Simulation summary

MgZn3Se4 (I-42m), Ag_{Zn} center (site 1 of 2), sublattice concentration 1/12 by r²SCAN → unit-cell edge length a 5.712 Å, unit-cell parameter c 11.68 Å, mean dopant-site bond length (CN = 4) 2.601 Å, ΔV/V (per-atom volumes) 0.882 %
Ru2FeAl (R-3m), Au_{Ru} center, sublattice concentration 1/16 by GGA-PBEsol → unit-cell edge length a 4.187 Å, unit-cell parameter c 10.26 Å, mean dopant-site bond length (CN = 8) 2.619 Å, ΔV/V (per-atom volumes) 1.062 %
Hf2B3 (Cmcm) by r²SCAN → unit-cell edge length a 3.475 Å, b lattice parameter 20.11 Å, unit-cell parameter c 3.170 Å, density 11.67 g/cm3, average nearest-neighbor distance 2.101 Å, minimum atomic pair distance r_min 1.824 Å
Hf2Ge (I4/mcm), Ta_{Hf} center, sublattice concentration 1/16 by r²SCAN → unit-cell edge length a 6.572 Å, unit-cell parameter c 5.277 Å, mean dopant-site bond length (CN = 15) 3.177 Å, ΔV/V (per-atom volumes) -1.023 %
gamma-Nb4N3 (I4/mmm), Co substituting for Nb (4-fold site), 5% Co by r²SCAN → unit-cell edge length a 4.382 Å, unit-cell parameter c 8.596 Å, mean dopant-site bond length (CN = 4) 2.120 Å, ΔV/V (per-atom volumes) -0.857 %
LiHg2AlSe4 (I-4) by r²SCAN → unit-cell edge length a 5.905 Å, unit-cell parameter c 11.91 Å
Ag5F3Br2 (C2/m) by GGA-PBEsol → unit-cell edge length a 12.56 Å, b lattice parameter 3.982 Å, unit-cell parameter c 8.537 Å, density 7.187 g/cm3, average nearest-neighbor distance 2.466 Å, ∠(a, c) of the conventional cell 125.1 °
Na3Ca3AlP4 (P6_3mc) by r²SCAN → unit-cell edge length a 9.158 Å, unit-cell parameter c 7.023 Å; vs expt.: a = 9.165, c = 7.027 Å (200 K, diffraction)
Al6C3N2 (R-3m), P substituting for C (4-fold site), 1 in 12 by r²SCAN → unit-cell edge length a 3.291 Å, unit-cell parameter c 40.46 Å, mean dopant-site bond length (CN = 4) 2.190 Å, ΔV/V (per-atom volumes) 2.647 %
CaTaAs2 (R-3m), Sr_{Ca} center, sublattice concentration 1/7 by r²SCAN → unit-cell edge length a 3.797 Å, unit-cell parameter c 20.53 Å, mean dopant-site bond length (CN = 6) 2.984 Å, ΔV/V (per-atom volumes) 1.244 %
MgPd2As, slab cut parallel to the (001) plane, slab thickness of about 8 Å, surface indexed in the ordered cell by GGA-PBEsol → unit-cell edge length a 6.630 Å, b lattice parameter 7.061 Å, average nearest-neighbor distance 2.525 Å, distance between the outermost atomic planes 7.285 Å
WMoS2Se2 (Pmn2_1), Ga_{W} center, sublattice concentration 1/4 by r²SCAN+rVV10 → unit-cell edge length a 3.297 Å, b lattice parameter 12.90 Å, unit-cell parameter c 5.669 Å, mean dopant-site bond length (CN = 6) 2.511 Å, ΔV/V (per-atom volumes) 2.871 %
Sr3Pd4Bi2Sb2 (P-3m1), Sn_{Sb} center, with 16.7% tin by r²SCAN → unit-cell edge length a 4.769 Å, unit-cell parameter c 14.48 Å, mean dopant-site bond length (CN = 10) 3.202 Å, ΔV/V (per-atom volumes) 0.811 %
MnPd4Cu3 (P4/mmm), Ni substituting for Cu (site 2 of 3), 1 in 12 by r²SCAN (remark: not the ground state) → unit-cell edge length a 4.259 Å, unit-cell parameter c 6.003 Å, mean dopant-site bond length (CN = 8) 2.610 Å, ΔV/V (per-atom volumes) -0.129 %
Hf3NbCN2 (I4mm), Si_{C} center, sublattice concentration 1/5 by r²SCAN → unit-cell edge length a 4.564 Å, unit-cell parameter c 9.118 Å, mean dopant-site bond length (CN = 6) 2.403 Å, ΔV/V (per-atom volumes) 2.598 %
Mn2AuN (R-3m) by GGA-PBEsol → unit-cell edge length a 2.867 Å, unit-cell parameter c 19.22 Å, density 11.68 g/cm3, average nearest-neighbor distance 2.140 Å, minimum atomic pair distance r_min 1.936 Å
Pb2PdCl6 (P21/c) by HSE → unit-cell edge length a 9.525 Å, b lattice parameter 6.626 Å, unit-cell parameter c 7.914 Å, ∠(a, c) of the conventional cell 89.48 °; vs expt.: a = 9.037, b = 6.224, c = 8.162 Å (single crystal, single-crystal X-ray diffraction, on the paper's own axes)
CaPd4Ga2Al (R-3m) by r²SCAN → unit-cell edge length a 4.329 Å, unit-cell parameter c 24.87 Å, density 7.802 g/cm3, average nearest-neighbor distance 2.578 Å, minimum atomic pair distance r_min 2.406 Å
Sr2Ag3InGa4 (P-4m2) by r²SCAN → unit-cell edge length a 4.400 Å, unit-cell parameter c 11.53 Å
Sc4O5 (I4/m) by r²SCAN → unit-cell edge length a 6.947 Å, unit-cell parameter c 4.335 Å
TaWC (P-3m1) by r²SCAN → unit-cell edge length a 3.083 Å, unit-cell parameter c 19.13 Å
Ga2AlAs3 (F222) by GGA-PBEsol → unit-cell edge length a 2.859 Å, b lattice parameter 7.142 Å, unit-cell parameter c 21.49 Å, density 5.921 g/cm3, average nearest-neighbor distance 2.605 Å, average distance from As to its 6 nearest neighbors 2.705 Å
Cd3Tl2Sb3 (P-1), Se substituting for Sb (next to 3 Cd and 1 Sb), 1 in 12 by GGA-PBEsol → unit-cell edge length a 4.865 Å, b lattice parameter 8.932 Å, unit-cell parameter c 11.69 Å, mean dopant-site bond length (CN = 4) 2.763 Å, ΔV/V (per-atom volumes) -0.817 %
Ga8N3As4Sb (P3m1) by r²SCAN → unit-cell edge length a 3.749 Å, unit-cell parameter c 24.87 Å
Hf2Zr2WC5 (R3m), Nb_{Hf} center (site 2 of 2), sublattice concentration 1/6 by r²SCAN → unit-cell edge length a 3.248 Å, unit-cell parameter c 39.84 Å, mean dopant-site bond length (CN = 6) 2.274 Å, ΔV/V (per-atom volumes) -0.517 %
W3VS6Se2 (Imm2) by r²SCAN+D3(BJ) → unit-cell edge length a 3.202 Å, b lattice parameter 24.81 Å, unit-cell parameter c 5.545 Å
Sr2CuO3 (Immm), C_{O} center (next to 2 Cu), with 16.7% carbon by r²SCAN → unit-cell edge length a 3.655 Å, b lattice parameter 3.770 Å, unit-cell parameter c 12.99 Å, mean dopant-site bond length (CN = 2) 1.811 Å, ΔV/V (per-atom volumes) 3.080 %
MnFeAs (P-62m) by r²SCAN → unit-cell edge length a 6.391 Å, unit-cell parameter c 3.327 Å, density 7.862 g/cm3, average nearest-neighbor distance 2.428 Å, minimum atomic pair distance r_min 2.354 Å; vs expt.: a = 6.263, c = 3.544 Å (diffraction)
Ti5Te4 (I4/m), Li_{Ti} center (7-fold site), sublattice concentration 1/15 by r²SCAN → unit-cell edge length a 10.21 Å, unit-cell parameter c 3.796 Å, mean dopant-site bond length (CN = 7) 2.859 Å, ΔV/V (per-atom volumes) 1.382 %
La4GeTe3 (Cmmm) by r²SCAN → unit-cell edge length a 9.182 Å, b lattice parameter 12.92 Å, unit-cell parameter c 4.539 Å
Hf2CN (R3m), B_{C} center, sublattice concentration 1/7 by r²SCAN → unit-cell edge length a 3.521 Å, unit-cell parameter c 17.09 Å, mean dopant-site bond length (CN = 4) 2.236 Å, ΔV/V (per-atom volumes) 0.840 %
Ti3As (I-4) by r²SCAN → unit-cell edge length a 10.16 Å, unit-cell parameter c 5.072 Å